When B1 ytterbium monoarsenide is calculated with r²SCAN+rVV10, the calculated band-gap energy is 0.00 eV. In the lab, YbAs (Fm-3m) shows a band gap of 0 eV (a metal, no gap).
When CsMnBr3 (P63/mmc) is calculated with PBE0, the lattice constant a is 7.786 Å and the c-axis length is 6.567 Å. When it is measured, a = 7.609 Å (CsNiCl3 type).
When NdTe2 (neodymium ditelluride) (P4/nmm) is calculated with revPBE+D3, the heat of formation is -1.33 eV/atom.
We ran BEEF-vdW on Heusler Pd2ZrIn and found that its heat of formation is -0.67 eV/atom.
When Tl4Ta2S11 (P-1) (r2SCAN+rVV10 optimized structure) is calculated with G0W0@PBE, the calculated band-gap energy is 2.28 eV.
We ran HSE06+D3 on PtHg2 (P4/mmm) and found that its average volume per atom is 21.3 A^3/atom. Measurements on it find a volume of 21.33 Å³/atom (diffraction).
We ran PBE+D3 on pyrite-type NiSe2 (Pa-3) (remark: D3 may have made this false) and found that its average volume per atom is 16.7 A^3/atom. In the lab, it shows a volume of 17.65 Å³/atom (diffraction).
We ran OFR2 on B20 RuGe and found that its lattice constant a is 4.839 Å. Measurements on it find a = 4.846 Å (FeSi type, x-ray diffraction).
We ran mBJ on ZrGeTe4 (Cmc21) (r2SCAN+rVV10 optimized structure) and found that its calculated band-gap energy is 0.53 eV. Experiment gives it an optical gap of 0.5 eV (roughly, an indirect gap, at room temperature, from a Tauc plot, on bulk flakes).
When 8H hexagonal perovskite LiBa4Ta3O12 is calculated with HSE06+D3, the heat of formation is -3.16 eV/atom.
We ran LDA on orthorhombic lanthanum gallium oxide and found that its heat of formation is -3.04 eV/atom.
We ran vdW-DF2 on Pt5Se4 (P21/c) and found that its heat of formation is -0.31 eV/atom. As measured, Pt5Se4 (P21/c) has a formation enthalpy of -0.305 eV/atom (298 K).
When alpha-GeSe (Pnma) is calculated with HSE06+D3 (remark: D3 may have made this false), the high-frequency relative permittivity is 12.9.
We ran r²SCAN0 on filled skutterudite PrFe4P12 (remark: 4f moments left out) and found that its Fe spin magnetic moment m_s is 0.22 μB.
When beta-selenium(IV) chloride is calculated with optB88-vdW, the calculated minimum direct energy gap is 2.73 eV.
We ran revPBE+D3 on Mg7Si4O14(OH)2 (C2) and found that its average volume per atom is 9.3 A^3/atom. When Mg7Si4O14(OH)2 (Pmma) is measured, the volume is 9.28 Å³/atom (diffraction).